1. Nb2V2Si4As3P in I4mm: DFT-HSE06 volume 14.7 Å³/atom
2. Nb₂Pb₃O₈ in R3̄m: DFT-PBEsol volume 15.9 Å³/atom
3. C6H4F4Br2P2 in P-1: r²SCAN+D3(BJ)-ATM volume 15.7 Å³/atom
4. Cu2Hf3Si4 in C2/m: DFT-r2SCAN volume 15.3 Å³/atom
5. La₃Ca₃As₂PS₃ in Cm: DFT-PBEsol volume 25.6 Å³/atom
6. CrWB8 in Pmn21, at 8 GPa: DFT-PBEsol volume 7.7 Å³/atom
7. Ni5LiP in P4/mmm: DFT-r2SCAN volume 11.1 Å³/atom
8. ordered Sc₂Se₁.₅Te₁.₅ in R3̄m: r²SCAN+D3(BJ) volume 26.8 Å³/atom
9. InAg₂Gd in P4/mmm, P4/mmm atomic arrangement with 33% mixed pairs: PET-OMat-S (machine-learned potential) volume 23.3 Å³/atom; vs experiment: InAg2Gd (Fm-3m): volume = 21.12 Å³/atom (diffraction)
10. NiPt₂Fe₃ in C2/m, external pressure of 9 GPa: EAM (force field) volume 11.5 Å³/atom
11. Ge7Si2C in R3m, at 3 GPa: GFN1-xTB (tight binding) volume 20.6 Å³/atom
12. SnLu₄SiS₂ in I4̄m2: SevenNet-0 (machine-learned potential) volume 22.8 Å³/atom